VP2 (space group C2/m); r2SCAN; bulk modulus: 160 GPa
LaCu₂O₄ (space group I4₁/a, no. 88); r2SCAN+U; bulk modulus: 156 GPa
Sr₄Al₆WO₁₆ (space group I-4, no. 82); r2SCAN; bulk modulus: 79 GPa
K₄Ba₃Bi₇O₂₁ (space group R3, no. 146); r2SCAN+rVV10; bulk modulus: 126 GPa
Sr₄Be₂Al₆O₃(BO₃)₈ (space group R32, no. 155); r2SCAN; bulk modulus: 70 GPa
Sr₃LaCu₂Al₂O₁₀ (space group P2₁, no. 4); r2SCAN; bulk modulus: 124 GPa
PaBO₄ (space group I4₁/amd, no. 141); r2SCAN; bulk modulus: 219 GPa
NaSrBr₃ (space group R3c, no. 161); r2SCAN; bulk modulus: 19 GPa
ZnSnSb₂ (space group R32, no. 155); r2SCAN; bulk modulus: 35 GPa [experimental value: ZnSnSb2 (I-42d): bulk modulus 52.6 GPa (polycrystal, from pulse-echo speeds of sound extrapolated to zero porosity)]
NiPdCu₆Be (space group I4mm, no. 107); r2SCAN; bulk modulus: 171 GPa
Na₃SbSe₃ (space group P2₁3, no. 198); r2SCAN+rVV10; bulk modulus: 24 GPa
ScZrInN (space group P6₃mc, no. 186); r2SCAN; bulk modulus: 124 GPa